DFT results

orthorhombic Y2TiO5 (space group Pnma) | r2SCAN (remark: without LO-TO splitting) | highest zone-center phonon 861 cm⁻¹
Co₂AlSi (space group #225) | r2SCAN | density 6.65 g/cm³ | energy above competing phases -3 meV/atom | cohesive energy 4.95 eV/atom | states at Fermi level 0.25 per eV per atom
Ti6AgAu (space group Pm-3) | r2SCAN | formation energy -0.18 eV per atom
RbSr₄GdAg₆(AsO₄)₆ (space group #2) | r2SCAN | formation energy -1.77 eV per atom
palmierite-type Ba₃V₂O₈ | HSE06 | calculated least direct gap 5.55 eV; vs experimental value: optical gap 3.57 eV (powder, diffuse reflectance edge)
ZrInBi (space group P4/nmm) | r²SCAN+rVV10 | density 9.26 g/cm³ | cohesive energy 4.05 eV/atom | states at Fermi level 0.664 per eV per atom
NiSi3P4 (space group I-42m) | r2SCAN | bulk modulus 116 GPa
SrRh₂Ge₂ (space group #139) | r2SCAN | surface energy of the lowest termination of the easiest face 0.73 J/m² | work function of the lowest termination of the easiest face 2.56 eV
Mn₇Ni₂Ga₇ (space group #25) | r2SCAN | calculated band gap 0.00 eV
Pr₇O₈Te₂ (space group #107) | r²SCAN+rVV10 | volume 21.8 Å³ per atom
GaOF (space group #59) | G0W0 from r²SCAN (with r²SCAN's spin-orbit coupling added) | calculated least direct gap by G0W0 with spin-orbit coupling 5.80 eV | calculated excess of the least direct gap over the band gap by G0W0 with spin-orbit coupling 0.00 eV
(213̄0) Ta₃NbN₄ surface (space group #187) | r2SCAN | surface energy 3.20 J/m²
(010) RaTiO₃ surface (space group #57) | r2SCAN | surface energy 0.63 J/m²
PaV₂Si₂C (space group #139) | r2SCAN | volume 15.2 Å³ per atom
(101) HfNiSi surface (space group #62) | r2SCAN | adsorption energy of whole CH4 in r2SCAN -0.30 eV
Li₃CuO₂ (space group #72) | r2SCAN | density 3.53 g/cm³ | energy above competing phases 22 meV/atom | cohesive energy 4.01 eV/atom